Relaxed structures from a DFT study of interstitial Co in Nb2O5 (C2/c)

They can include metastable forms and reference structures, such as a clean host or a free molecule. Learned potentials proposed many of the starting structures, and made any amorphous part.

A periodic cell (CoNb48O120, charge +6, atomic moments summing to 2.7 μB), relaxed in r2SCAN with forces of up to 0.11 eV/Å left:
169
Lattice="-12.7944 0 -0.0595 -3.5454 7.3394 -10.813 -3.5454 -7.3394 -10.813" pbc="T T T"
O -17.445 -0.393 -21.03
O -7.455 0.473 -20.308
Nb -18.428 0.962 -20.201
O -10.25 -0.368 -19.608
O -12.771 0.263 -19.159
O -15.683 -0.249 -18.824
O -11.746 -2.101 -18.267
O -18.211 0.418 -18.288
Nb -16.298 1.331 -17.656
Nb -9.937 -1.22 -17.562
Nb -6.406 -1.23 -17.552
O -8.167 -0.46 -17.585
Nb -12.749 1.25 -17.628
O -14.536 2.027 -17.644
O -17.376 -2.074 -16.974
O -17.372 2.822 -17.003
O -10.978 0.336 -16.939
O -13.521 -0.267 -16.485
O -7.087 2.153 -16.494
O -7.144 -2.753 -16.446
O -16.304 0.322 -16.107
O -9.93 2.711 -16.07
O -9.936 -2.188 -16.02
O -12.475 -2.794 -15.57
O -12.441 2.077 -15.588
O -6.073 -0.362 -15.548
Nb -17.005 -1.149 -14.998
Nb -13.474 3.616 -14.953
O -8.932 -4.478 -14.894
Nb -10.723 -3.7 -14.872
Nb -7.2 -3.735 -14.91
O -15.28 -2 -14.886
Nb -13.508 -1.23 -14.94
O -8.864 0.452 -14.89
Nb -10.648 1.175 -14.895
Nb -7.087 1.203 -14.923
O -15.257 2.878 -14.934
Nb -17.022 3.617 -14.906
O -11.679 4.538 -14.262
O -5.233 -2.806 -14.227
O -11.697 -0.371 -14.227
O -5.284 2.084 -14.232
O -14.282 -4.633 -13.798
O -14.203 0.304 -13.782
O -7.79 2.733 -13.754
O -14.217 5.162 -13.821
O -7.774 -2.192 -13.725
O -17.049 -0.283 -13.401
O -10.645 2.174 -13.373
O -17.047 4.619 -13.39
O -17.028 -5.204 -13.329
O -10.695 -2.731 -13.329
O -13.222 -2.081 -12.903
O -13.161 2.832 -12.897
O -6.776 -4.533 -12.815
O -6.776 0.353 -12.847
O -6.768 5.266 -12.835
Nb -5.104 -3.557 -12.454
Nb -14.09 -3.663 -12.304
Nb -14.195 1.314 -12.26
Nb -14.209 6.108 -12.276
Nb -11.377 -6.134 -12.221
O -9.608 -5.348 -12.165
Nb -7.81 -1.158 -12.204
Nb -11.394 -1.146 -12.208
O -9.605 -0.466 -12.174
Nb -4.973 1.267 -12.175
O -15.993 2.002 -12.249
Nb -11.349 3.735 -12.232
Nb -7.785 3.706 -12.211
O -9.571 4.45 -12.208
Nb -4.962 6.169 -12.164
Nb -7.847 -6.122 -12.134
O -16.007 -3.038 -11.955
O -12.403 0.386 -11.573
O -12.391 5.258 -11.557
O -12.489 -4.563 -11.539
O -5.983 -2.11 -11.525
O -5.995 2.798 -11.518
O -14.919 -0.249 -11.094
O -14.914 4.598 -11.087
O -8.527 -2.717 -11.046
O -8.514 2.17 -11.039
O -8.499 7.061 -10.997
O -15.032 -5.102 -10.909
O -11.383 -7.079 -10.669
O -11.595 -2.179 -10.677
O -11.348 2.75 -10.674
O -4.924 0.245 -10.644
O -4.973 5.183 -10.632
O -4.751 -4.421 -10.497
O -7.404 -5.201 -10.164
Co -15.979 -3.722 -10.167
O -7.464 -0.373 -10.161
O -13.887 2.091 -10.188
O -14.221 -2.874 -10.116
O -7.482 4.528 -10.147
Nb -5.748 -6.202 -9.459
O -10.321 -4.425 -9.495
Nb -12.079 -3.718 -9.494
Nb -8.516 -3.67 -9.502
Nb -5.69 -1.233 -9.484
Nb -14.862 -1.008 -9.463
O -10.294 0.45 -9.516
Nb -8.508 1.193 -9.504
Nb -12.037 1.259 -9.536
O -3.894 2.902 -9.466
Nb -14.908 3.631 -9.543
Nb -5.67 3.63 -9.477
O -10.289 5.303 -9.485
Nb -12.058 6.032 -9.506
Nb -8.518 6.022 -9.467
O -3.853 -2.095 -9.44
O -13.105 -0.346 -8.87
O -13.11 4.532 -8.854
O -13.182 -5.237 -8.841
O -6.701 -2.793 -8.843
O -6.713 2.086 -8.822
O -2.934 -4.461 -8.494
O -9.229 -2.169 -8.363
O -2.96 0.316 -8.296
O -9.243 2.709 -8.333
O -2.822 5.201 -8.317
O -5.647 -5.161 -7.959
O -12.121 -2.711 -7.984
O -12.081 2.175 -7.967
O -5.67 -0.271 -7.95
O -5.684 4.608 -7.932
O -8.173 -4.544 -7.475
O -8.187 0.348 -7.461
O -14.611 2.807 -7.475
O -14.615 -2.061 -7.448
Nb -6.41 -3.646 -6.787
O -4.599 -2.892 -6.795
Nb -12.787 -1.168 -6.773
Nb -9.234 -1.184 -6.812
O -11.002 -0.446 -6.808
Nb -6.415 1.278 -6.778
Nb -12.808 3.71 -6.794
Nb -9.258 3.693 -6.795
O -11.03 4.446 -6.8
Nb -2.849 1.318 -6.715
O -4.624 2.015 -6.741
Nb -2.829 -3.514 -6.63
O -13.837 0.364 -6.157
O -7.418 -2.097 -6.135
O -7.452 2.798 -6.117
O -9.932 -2.736 -5.676
O -3.554 -0.262 -5.587
O -9.963 2.162 -5.637
O -12.79 -2.171 -5.26
O -6.401 0.266 -5.258
O -12.82 2.729 -5.253
O -8.909 -0.375 -4.781
O -2.534 -2.805 -4.749
O -2.542 2.099 -4.698
O -5.315 -1.995 -4.082
Nb -7.089 -1.275 -4.103
O -11.743 0.425 -4.127
Nb -9.951 1.132 -4.128
Nb -13.501 1.188 -4.099
Nb -3.548 -1.214 -4.039
O -1.745 -0.348 -3.396
O -8.195 2.091 -3.416
O -4.282 0.296 -2.894
O -7.108 -0.274 -2.556
O -9.65 0.348 -2.075
O -12.427 -0.458 -1.413
O -2.413 0.422 -0.69

A periodic cell (CoNb20O50, charge +2, atomic moments summing to 3 μB), relaxed in r2SCAN with forces of up to 0.27 eV/Å left:
71
Lattice="6.3972 -7.3394 0.0298 -7.8231 -2.4465 5.3619 -4.9713 -7.3394 -5.4214" pbc="T T T"
Nb -3.519 -11.025 -4.089
O -5.371 -6.92 -4.071
Nb -3.591 -6.178 -4.087
Nb -0.759 -13.558 -4.031
O -1.792 -15.072 -3.383
O -1.779 -10.168 -3.396
O 2.092 -11.981 -2.9
O -4.316 -9.543 -2.911
O -0.758 -12.537 -2.508
O -7.158 -10.092 -2.515
O -0.743 -7.652 -2.484
O -3.278 -11.884 -2.002
O 3.134 -9.448 -1.993
O -3.263 -7.009 -2.019
O -6.094 -12.789 -1.504
Nb -1.432 -11.012 -1.355
Nb 2.108 -10.999 -1.371
O 0.329 -10.256 -1.351
Nb -7.86 -8.541 -1.363
Nb -4.305 -8.547 -1.386
O -6.083 -7.814 -1.378
Nb -1.489 -6.083 -1.391
O 0.306 -5.371 -1.362
Nb -4.231 -13.41 -1.3
Nb 2.076 -6.118 -1.334
O -2.487 -14.331 -0.702
O -8.889 -11.89 -0.722
O -2.461 -9.421 -0.708
O 3.912 -6.999 -0.665
O -2.475 -4.535 -0.725
O -5.019 -14.992 -0.231
O -4.991 -10.096 -0.2
O 1.387 -7.637 -0.18
O -4.995 -5.197 -0.231
O 1.392 -2.743 -0.212
O -7.848 -14.429 0.193
O -1.469 -11.963 0.199
O -7.863 -9.513 0.178
O -1.414 -2.16 0.213
O -1.421 -6.989 0.255
O -10.382 -10.177 0.633
O -3.998 -12.628 0.675
O -3.968 -7.734 0.664
O 2.417 -5.268 0.698
O -3.986 -2.821 0.672
O -6.819 -11.826 1.268
Nb -5.062 -11.092 1.327
Nb -8.592 -11.042 1.323
O -0.406 -9.352 1.319
Nb -2.241 -8.76 1.282
O -6.78 -6.901 1.316
Nb -8.562 -6.174 1.339
Nb -4.999 -6.181 1.297
O -0.381 -4.454 1.339
Nb -2.229 -3.62 1.319
Nb 1.369 -8.619 1.364
O -3.124 -5.302 1.948
O -3.216 -10.204 2.015
O -9.601 -7.723 1.961
Co -1.102 -6.098 1.961
O -5.733 -9.549 2.491
O 0.658 -7.034 2.479
O -5.652 -4.639 2.481
O -2.124 -7.629 2.789
O -8.559 -5.192 2.864
O -4.672 -7.017 3.367
O -4.706 -2.08 3.365
Nb -2.896 -10.985 4.049
O -1.114 -10.254 4.007
Nb -5.731 -3.621 3.998
Nb -3.008 -6.13 4.102

A periodic cell (CoNb20O50, charge +4, atomic moments summing to 1 μB), relaxed in r2SCAN with forces of up to 0.22 eV/Å left:
71
Lattice="6.3972 -7.3394 0.0298 -7.8231 -2.4465 5.3619 -4.9713 -7.3394 -5.4214" pbc="T T T"
Nb -0.681 -13.597 -4.166
Nb -3.563 -10.991 -4.084
Nb -3.562 -6.135 -4.052
O -5.31 -6.933 -4.042
O -1.701 -15.055 -3.397
O -1.703 -10.186 -3.366
O 2.178 -11.938 -2.882
O -4.232 -9.516 -2.879
O -0.64 -12.577 -2.523
O -7.066 -10.07 -2.498
O -0.707 -7.65 -2.516
O 3.165 -9.407 -2.022
O -3.212 -6.975 -2.027
O -3.259 -11.792 -1.752
Nb -1.084 -10.985 -1.635
Nb -4.304 -13.5 -1.391
O -6.049 -12.697 -1.4
Nb -7.82 -8.515 -1.393
Nb -4.241 -8.474 -1.368
Nb -1.365 -6.117 -1.37
O 0.385 -5.321 -1.377
Nb 2.277 -11.1 -1.257
O 0.526 -10.155 -1.311
O -6.022 -7.826 -1.338
Nb 2.151 -6.007 -1.24
O -2.441 -14.299 -0.69
O -8.888 -11.874 -0.74
O -2.384 -9.489 -0.735
O 3.982 -7.009 -0.686
O -2.377 -4.546 -0.701
O -4.972 -14.972 -0.224
O -4.801 -10.207 -0.165
O 1.459 -7.622 -0.206
O -4.982 -5.206 -0.239
O 1.404 -2.72 -0.194
Co -3.184 -11.018 -0.021
O -1.551 -11.824 0.138
O -7.806 -14.418 0.169
O -7.778 -9.499 0.174
O -1.384 -7.07 0.185
O -1.364 -2.191 0.196
O -10.375 -10.15 0.638
O -3.979 -12.548 0.7
O -3.914 -7.737 0.658
O 2.464 -5.244 0.708
O -3.868 -2.827 0.677
Nb -8.641 -10.95 1.232
O -6.881 -11.883 1.272
Nb 1.469 -8.632 1.318
O -6.73 -6.871 1.28
Nb -8.511 -6.227 1.299
Nb -4.927 -6.188 1.337
O -0.306 -9.337 1.361
Nb -2.059 -8.546 1.359
O -0.316 -4.469 1.37
Nb -2.098 -3.733 1.411
Nb -5.268 -11.071 1.613
O -3.097 -10.246 1.73
O -9.538 -7.722 1.958
O -3.149 -5.275 1.989
O -5.688 -4.628 2.436
O -5.713 -9.462 2.481
O 0.77 -7.028 2.454
O -8.529 -5.19 2.819
O -2.15 -7.661 2.926
O -4.65 -6.984 3.362
O -4.637 -2.08 3.364
Nb -5.678 -3.624 3.948
Nb -2.788 -11.054 4.045
O -1.067 -10.233 4.016
Nb -2.853 -6.069 4.068

A periodic cell (CoNb20O50, charge +5, atomic moments summing to 1.9 μB), relaxed in r2SCAN with forces of up to 0.29 eV/Å left:
71
Lattice="6.3972 -7.3394 0.0298 -7.8231 -2.4465 5.3619 -4.9713 -7.3394 -5.4214" pbc="T T T"
Nb -0.692 -13.63 -4.2
Nb -3.582 -10.979 -4.082
O -5.323 -6.96 -4.068
Nb -3.588 -6.137 -4.06
O -1.73 -15.065 -3.409
O -1.709 -10.204 -3.363
O 2.167 -11.949 -2.892
O -4.231 -9.525 -2.863
O -0.635 -12.624 -2.527
O -7.085 -10.079 -2.507
O -0.728 -7.66 -2.516
O 3.142 -9.407 -2.045
O -3.236 -6.976 -2.029
O -3.268 -11.805 -1.754
Nb -1.066 -11.032 -1.68
Nb -4.32 -13.526 -1.422
O -6.053 -12.701 -1.39
Nb -7.853 -8.538 -1.419
Nb -4.282 -8.447 -1.363
O -6.054 -7.823 -1.36
Nb -1.374 -6.126 -1.38
O 0.362 -5.307 -1.372
Nb 2.269 -11.115 -1.262
O 0.518 -10.168 -1.333
Nb 2.126 -5.98 -1.215
O -2.459 -14.296 -0.694
O -8.908 -11.878 -0.743
O -2.411 -9.549 -0.736
O 3.961 -7.02 -0.7
O -2.387 -4.558 -0.705
O -4.979 -14.967 -0.228
O -4.818 -10.217 -0.17
O 1.437 -7.628 -0.226
O -4.999 -5.217 -0.246
O 1.384 -2.723 -0.203
Co -3.195 -11.027 -0.02
O -1.567 -11.839 0.128
O -7.823 -14.424 0.178
O -7.798 -9.497 0.167
O -1.409 -7.086 0.178
O -1.379 -2.207 0.183
O -10.399 -10.158 0.627
O -3.927 -7.756 0.647
O -3.978 -12.505 0.691
O 2.447 -5.247 0.708
O -3.883 -2.837 0.663
Nb -8.668 -10.943 1.221
O -6.908 -11.88 1.259
O -0.332 -9.35 1.34
Nb 1.449 -8.648 1.29
O -6.727 -6.897 1.29
Nb -8.499 -6.27 1.284
Nb -4.93 -6.179 1.345
Nb -2.067 -8.526 1.375
O -0.325 -4.476 1.382
Nb -2.106 -3.746 1.4
Nb -5.326 -11.03 1.638
O -3.116 -10.249 1.713
O -9.547 -7.741 1.951
O -3.153 -5.29 1.986
O 0.737 -7.038 2.423
O -5.702 -4.635 2.426
O -5.754 -9.431 2.477
O -8.554 -5.193 2.784
O -2.152 -7.672 2.95
O -4.656 -6.988 3.36
O -4.662 -2.083 3.356
Nb -5.706 -3.628 3.94
Nb -2.807 -11.076 4.031
O -1.093 -10.241 3.994
Nb -2.864 -6.064 4.085

A periodic cell (CoNb48O120, charge +7, atomic moments summing to 1.8 μB), relaxed in r2SCAN:
169
Lattice="-12.7944 0 -0.0595 -3.5454 7.3394 -10.813 -3.5454 -7.3394 -10.813" pbc="T T T"
O -17.441 -0.362 -21.027
O -7.471 0.552 -20.34
O -10.237 -0.389 -19.6
O -12.75 0.283 -19.177
O -15.656 -0.236 -18.783
O -11.738 -2.087 -18.274
O -18.2 0.439 -18.31
Nb -16.295 1.391 -17.683
O -14.529 2.054 -17.664
Nb -9.929 -1.232 -17.561
Nb -6.402 -1.22 -17.575
O -8.169 -0.454 -17.611
Nb -12.745 1.253 -17.638
O -17.361 -2.049 -16.991
O -17.369 2.846 -16.999
O -10.971 0.338 -16.944
O -13.533 -0.272 -16.517
O -7.076 2.171 -16.487
O -7.124 -2.716 -16.431
O -16.274 0.38 -16.107
O -9.917 -2.161 -15.996
O -9.932 2.691 -16.031
O -12.47 -2.8 -15.575
O -6.065 -0.345 -15.564
O -12.445 2.067 -15.58
Nb -16.982 -1.076 -15.061
Nb -13.529 -1.237 -14.979
Nb -13.478 3.611 -14.951
O -8.927 -4.452 -14.899
Nb -10.725 -3.665 -14.868
Nb -7.206 -3.71 -14.89
O -15.294 -2.008 -14.927
O -8.861 0.425 -14.899
Nb -10.652 1.112 -14.946
Nb -7.088 1.209 -14.93
O -15.265 2.884 -14.928
Nb -17.036 3.616 -14.89
O -5.18 -2.805 -14.282
O -11.718 -0.396 -14.266
O -5.291 2.065 -14.213
O -11.667 4.518 -14.234
O -14.266 -4.635 -13.827
O -14.211 0.29 -13.786
O -14.211 5.178 -13.836
O -7.794 2.729 -13.745
O -7.701 -2.195 -13.646
O -16.901 -5.357 -13.357
O -17.06 -0.298 -13.417
O -10.626 2.097 -13.363
O -17.043 4.608 -13.372
O -10.666 -2.74 -13.306
O -6.694 -4.563 -12.896
O -13.229 -2.088 -12.913
O -13.171 2.821 -12.897
O -6.807 0.333 -12.848
O -6.767 5.261 -12.834
Nb -4.867 -3.777 -12.716
Nb -14.057 -3.727 -12.303
O -9.715 -0.385 -12.276
Nb -14.22 1.306 -12.268
Nb -11.277 3.596 -12.308
Nb -14.235 6.163 -12.314
Nb -11.316 -6.159 -12.249
Nb -7.796 -6.109 -12.154
O -9.566 -5.348 -12.165
Nb -11.519 -1.166 -12.229
Nb -8.001 -1.058 -12.207
Nb -4.993 1.219 -12.186
O -16.021 1.976 -12.236
Nb -7.762 3.69 -12.197
O -9.568 4.433 -12.196
Nb -4.99 6.159 -12.154
O -15.944 -3.012 -11.968
O -12.416 0.393 -11.564
O -12.429 -4.567 -11.546
O -5.991 2.766 -11.514
O -12.44 5.215 -11.547
O -14.916 -0.242 -11.091
O -14.724 4.6 -11.092
O -8.346 -2.675 -11.049
O -8.498 2.126 -11.046
O -8.455 7.061 -11.005
O -15.004 -5.071 -10.925
O -5.572 -3.107 -10.918
O -11.375 -7.138 -10.706
O -11.573 -2.162 -10.674
O -4.963 0.067 -10.732
O -11.358 2.748 -10.676
O -4.966 5.185 -10.621
O -4.778 -4.237 -10.471
O -7.388 -5.189 -10.158
O -7.418 -0.436 -10.227
O -13.877 2.081 -10.165
Co -15.853 -3.603 -10.135
O -14.152 -2.843 -10.097
O -7.473 4.51 -10.134
O -10.264 -4.401 -9.54
Nb -12.035 -3.732 -9.517
Nb -8.463 -3.649 -9.484
O -10.255 0.456 -9.513
Nb -8.456 1.174 -9.497
Nb -12.002 1.256 -9.511
O -3.863 2.932 -9.52
Nb -14.874 3.601 -9.501
Nb -5.675 3.627 -9.467
O -10.296 5.316 -9.482
Nb -8.525 6.021 -9.478
Nb -12.065 6.063 -9.457
Nb -14.891 -6.33 -9.413
Nb -5.78 -6.216 -9.427
Nb -5.648 -1.252 -9.378
Nb -14.843 -0.95 -9.433
O -3.787 -2.029 -9.342
O -13.131 -5.238 -8.858
O -13.051 -0.35 -8.859
O -6.667 2.046 -8.838
O -13.088 4.543 -8.831
O -6.74 -2.74 -8.704
O -2.891 -4.417 -8.477
O -9.258 -2.154 -8.387
O -9.196 2.706 -8.358
O -2.896 0.393 -8.29
O -2.819 5.215 -8.341
O -12.085 -2.742 -7.98
O -12.063 2.185 -7.954
O -5.666 -5.157 -7.94
O -5.575 -0.267 -7.898
O -5.675 4.581 -7.914
O -8.182 -4.529 -7.477
O -8.138 0.32 -7.469
O -14.599 2.845 -7.482
O -14.592 -2.038 -7.429
O -4.606 -2.881 -6.753
Nb -12.742 -1.233 -6.796
Nb -9.22 -1.209 -6.813
O -10.979 -0.452 -6.806
O -4.633 2.049 -6.765
Nb -12.782 3.725 -6.777
Nb -9.231 3.7 -6.826
O -11.004 4.448 -6.801
Nb -6.407 -3.661 -6.749
Nb -2.835 -3.514 -6.675
Nb -6.444 1.283 -6.745
Nb -2.885 1.377 -6.676
O -13.798 0.361 -6.161
O -7.412 -2.103 -6.095
O -7.433 2.815 -6.121
O -9.923 -2.749 -5.683
O -9.928 2.149 -5.668
O -3.538 -0.251 -5.601
O -12.769 -2.17 -5.246
O -6.383 0.278 -5.231
O -12.797 2.721 -5.247
O -8.892 -0.381 -4.781
O -2.518 -2.801 -4.742
O -2.531 2.117 -4.72
Nb -13.442 1.039 -4.267
Nb -9.878 1.146 -4.155
O -5.306 -2.017 -4.079
Nb -7.077 -1.309 -4.117
Nb -3.544 -1.229 -4.062
O -11.694 0.387 -4.135
O -1.729 -0.37 -3.416
O -8.168 2.084 -3.416
O -4.261 0.283 -2.897
O -7.091 -0.291 -2.562
O -9.633 0.36 -2.076
O -12.45 -0.467 -1.407
O -2.388 0.445 -0.684

A periodic cell (CoNb20O50, charge +7, net moment 4 μB), relaxed in HSE06 with forces of up to 0.16 eV/Å left:
71
Lattice="6.3972 -7.3394 0.0298 -7.8231 -2.4465 5.3619 -4.9713 -7.3394 -5.4214" pbc="T T T"
O -5.31 -6.791 -4.062
Nb -0.775 -13.573 -3.988
Nb -3.449 -11.033 -4.032
Nb -3.491 -6.406 -3.979
O -1.725 -10.142 -3.404
O -1.763 -15.022 -3.326
O 2.084 -11.767 -3.088
O -4.188 -9.489 -2.903
O -0.731 -12.501 -2.565
O -7.336 -10.073 -2.599
O -0.771 -7.588 -2.618
O -3.225 -11.927 -2.066
O -3.281 -6.94 -2.073
O 3.146 -9.424 -1.948
Nb -4.073 -13.47 -1.393
O 0.382 -10.353 -1.358
Nb -7.733 -8.578 -1.355
Nb -4.199 -8.583 -1.372
O -6 -7.907 -1.361
Nb -1.437 -6.029 -1.377
Nb -1.443 -10.999 -1.339
Nb 2.129 -6.051 -1.279
O 0.355 -5.409 -1.327
O -6.044 -12.903 -1.083
Nb 2.162 -10.786 -1.088
O -2.526 -14.416 -0.687
O -8.814 -11.984 -0.731
O -2.439 -9.457 -0.726
O 3.998 -6.951 -0.668
O -2.444 -4.503 -0.642
O -4.965 -5.202 -0.278
O -4.937 -10.055 -0.186
O 1.42 -2.833 -0.197
O 1.465 -7.56 -0.133
O -5.076 -14.873 -0.028
O -1.661 -12.005 0.127
O -7.807 -9.594 0.123
O -1.475 -7.049 0.098
O -1.431 -2.118 0.166
O -7.601 -14.26 0.269
Co -5.98 -13.445 0.645
O -10.34 -10.209 0.559
O -4.007 -2.763 0.641
O -4.252 -12.645 0.71
O -3.949 -7.675 0.659
O 2.556 -5.21 0.683
Nb -5.05 -6.194 1.18
Nb -1.995 -3.619 1.238
O -6.679 -11.873 1.309
Nb -8.505 -11.055 1.306
O -0.359 -9.252 1.288
Nb -2.111 -8.514 1.289
Nb 1.37 -8.526 1.35
O -6.83 -6.832 1.271
Nb -4.886 -10.791 1.418
Nb -8.587 -6.165 1.353
O -0.32 -4.339 1.471
O -3.165 -10.112 2
O -9.697 -7.652 2.021
O -3.088 -5.234 1.951
O -5.751 -9.483 2.55
O -5.608 -4.698 2.474
O 0.673 -7.13 2.576
O -2.114 -7.634 2.847
O -8.606 -5.137 2.792
O -4.613 -2.189 3.339
O -4.614 -7.002 3.366
Nb -2.992 -5.989 3.655
Nb -2.838 -10.905 4.026
O -1.027 -10.34 4.022
Nb -5.752 -3.859 4.029

A periodic cell (CoNb20O50, charge +6, net moment 3 μB), relaxed in HSE06 with forces of up to 0.16 eV/Å left:
71
Lattice="6.3972 -7.3394 0.0298 -7.8231 -2.4465 5.3619 -4.9713 -7.3394 -5.4214" pbc="T T T"
Nb -3.472 -10.991 -4.094
O -5.323 -6.782 -4.075
Nb -0.791 -13.568 -3.995
Nb -3.502 -6.392 -3.988
O -1.708 -10.128 -3.401
O -1.765 -15.028 -3.33
O 2.071 -11.746 -3.092
O -4.2 -9.486 -2.906
O -0.74 -12.495 -2.574
O -7.124 -10.074 -2.625
O -0.777 -7.577 -2.627
O -3.232 -11.902 -2.08
O -3.306 -6.936 -2.087
O 3.123 -9.421 -1.959
Nb -4.083 -13.447 -1.422
Nb -1.467 -10.979 -1.353
O 0.374 -10.362 -1.353
Nb -7.816 -8.616 -1.405
Nb -4.263 -8.561 -1.387
O -6.061 -7.923 -1.386
Nb -1.444 -6.02 -1.394
O 0.352 -5.417 -1.321
Nb 2.116 -6.099 -1.237
O -6.063 -12.895 -1.092
Nb 2.165 -10.778 -1.083
O -2.543 -14.392 -0.704
O -8.801 -11.964 -0.745
O -2.46 -9.447 -0.735
O 3.999 -6.953 -0.67
O -2.472 -4.518 -0.711
O -4.984 -5.199 -0.272
O -4.96 -10.036 -0.186
O 1.478 -2.739 -0.19
O 1.485 -7.577 -0.074
O -5.088 -14.855 -0.039
O -1.674 -11.996 0.113
O -7.84 -9.598 0.087
O -1.489 -7.044 0.084
O -1.427 -2.132 0.131
O -7.609 -14.254 0.258
Co -5.995 -13.43 0.628
O -10.346 -10.191 0.569
O -3.973 -7.664 0.647
O -4.274 -12.626 0.702
O 2.568 -5.197 0.667
O -3.985 -2.776 0.657
Nb -5.075 -6.178 1.193
O -6.694 -11.857 1.297
Nb -8.523 -11.061 1.306
O -0.38 -9.259 1.286
Nb -2.136 -8.499 1.264
O -6.846 -6.836 1.268
Nb -8.598 -6.164 1.322
Nb -1.989 -3.618 1.255
Nb -4.895 -10.784 1.413
Nb 1.353 -8.574 1.427
O -0.294 -4.363 1.374
O -3.091 -5.225 1.947
O -3.178 -10.099 1.983
O -9.699 -7.652 1.995
O 0.647 -7.067 2.534
O -5.613 -4.685 2.462
O -5.764 -9.498 2.566
O -2.125 -7.627 2.824
O -8.628 -5.131 2.76
O -4.676 -2.143 3.324
O -4.63 -7.012 3.37
Nb -3.032 -5.993 3.653
Nb -5.673 -3.691 3.945
Nb -2.824 -10.911 4.016
O -1.039 -10.335 4.002

A periodic cell (CoNb20O50, charge +5, net moment 2 μB), relaxed in HSE06 with forces of up to 0.21 eV/Å left:
71
Lattice="6.3972 -7.3394 0.0298 -7.8231 -2.4465 5.3619 -4.9713 -7.3394 -5.4214" pbc="T T T"
Nb -3.502 -10.999 -4.08
O -5.336 -6.793 -4.076
Nb -0.797 -13.575 -3.986
Nb -3.525 -6.348 -3.956
O -1.721 -10.128 -3.391
O -1.761 -15.043 -3.349
O 2.065 -11.76 -3.068
O -4.209 -9.485 -2.888
O -0.765 -12.512 -2.559
O -7.147 -10.062 -2.648
O -0.765 -7.589 -2.603
O -3.263 -11.909 -2.081
O -3.302 -6.929 -2.065
O 3.121 -9.407 -1.951
Nb -4.118 -13.475 -1.45
Nb -1.475 -10.981 -1.353
Nb -7.832 -8.611 -1.404
Nb -4.266 -8.552 -1.373
O -6.069 -7.923 -1.384
Nb -1.418 -6.024 -1.391
Nb 2.145 -10.879 -1.29
O 0.346 -10.361 -1.314
O 0.372 -5.4 -1.306
Nb 2.14 -6.075 -1.236
O -6.059 -12.886 -1.118
O -2.543 -14.393 -0.71
O -8.797 -11.962 -0.735
O -2.474 -9.445 -0.727
O 4.009 -6.938 -0.666
O -2.467 -4.528 -0.745
O -4.971 -10.029 -0.177
O -4.968 -5.187 -0.247
O 1.476 -2.723 -0.165
O 1.499 -7.572 -0.092
O -5.065 -14.871 -0.038
O -1.686 -12 0.109
O -7.852 -9.594 0.085
O -1.481 -7.049 0.089
O -1.42 -2.117 0.113
O -7.546 -14.235 0.295
O -10.359 -10.157 0.591
O -3.974 -2.796 0.597
Co -5.982 -13.462 0.681
O -4.303 -12.634 0.719
O -3.969 -7.656 0.656
O 2.571 -5.186 0.676
Nb -5.052 -6.164 1.222
Nb -2.05 -3.594 1.219
O -6.717 -11.821 1.349
Nb -8.531 -11.062 1.319
O -0.377 -9.263 1.277
Nb -2.129 -8.51 1.269
O -6.823 -6.824 1.277
Nb -8.588 -6.184 1.318
O -0.332 -4.335 1.345
Nb -4.93 -10.791 1.419
Nb 1.396 -8.649 1.355
O -3.189 -10.1 1.974
O -9.612 -7.692 1.987
O -3.091 -5.221 1.954
O 0.679 -7.096 2.512
O -5.614 -4.677 2.49
O -5.75 -9.464 2.563
O -8.635 -5.136 2.749
O -2.127 -7.627 2.824
O -4.677 -2.146 3.314
O -4.595 -6.995 3.393
Nb -2.974 -5.964 3.672
Nb -2.839 -10.91 3.998
O -1.046 -10.335 3.983
Nb -5.679 -3.674 3.968

A periodic cell (CoNb20O50, charge +4, net moment 1 μB), relaxed in HSE06 with forces of up to 0.20 eV/Å left:
71
Lattice="6.3972 -7.3394 0.0298 -7.8231 -2.4465 5.3619 -4.9713 -7.3394 -5.4214" pbc="T T T"
Nb -3.523 -10.994 -4.094
O -5.315 -6.798 -4.073
Nb -0.757 -13.488 -4.029
Nb -3.522 -6.341 -3.931
O -1.737 -14.993 -3.383
O -1.729 -10.106 -3.4
O 2.052 -11.811 -3.016
O -4.215 -9.479 -2.881
O -0.764 -12.492 -2.558
O -7.151 -10.05 -2.637
O -0.758 -7.592 -2.627
O -3.257 -11.887 -2.094
O -3.288 -6.944 -2.052
O 3.127 -9.423 -1.952
Nb -4.111 -13.44 -1.464
Nb -1.449 -10.961 -1.358
Nb -7.829 -8.582 -1.417
Nb -4.265 -8.558 -1.36
O -6.061 -7.91 -1.374
Nb -1.412 -6.035 -1.392
Nb 2.155 -10.94 -1.348
O 0.351 -10.353 -1.306
Nb 2.132 -6.106 -1.259
O 0.372 -5.408 -1.32
O -6.055 -12.884 -1.159
O -8.844 -11.915 -0.757
O -2.544 -14.373 -0.713
O -2.469 -9.433 -0.729
O 3.989 -6.957 -0.677
O -2.466 -4.544 -0.74
O -4.964 -10.046 -0.178
O -4.943 -5.178 -0.217
O 1.459 -2.7 -0.167
O 1.488 -7.586 -0.109
O -5.077 -14.853 -0.034
O -1.667 -11.985 0.103
O -7.853 -9.572 0.068
O -1.467 -7.054 0.088
O -1.439 -2.158 0.126
O -7.614 -14.229 0.23
Co -6.019 -13.497 0.612
O -10.361 -10.138 0.6
O -3.958 -2.797 0.625
O -4.266 -12.643 0.719
O -3.963 -7.66 0.661
O 2.539 -5.178 0.662
O -6.709 -11.851 1.299
Nb -8.525 -11.065 1.289
O -0.355 -9.246 1.294
Nb -2.113 -8.524 1.281
O -6.801 -6.792 1.282
Nb -8.582 -6.175 1.312
Nb -5.009 -6.152 1.258
Nb -2.105 -3.661 1.277
Nb -4.902 -10.835 1.405
Nb 1.435 -8.646 1.352
O -0.34 -4.332 1.352
O -3.185 -10.111 1.972
O -9.602 -7.691 1.98
O -3.103 -5.242 2.032
O -5.755 -9.503 2.549
O 0.697 -7.071 2.51
O -5.633 -4.654 2.493
O -2.145 -7.618 2.808
O -8.629 -5.144 2.753
O -4.677 -2.111 3.32
O -4.633 -7.013 3.395
Nb -3 -6.05 3.838
Nb -2.852 -10.947 4.032
O -1.065 -10.331 4.003
Nb -5.688 -3.642 3.961
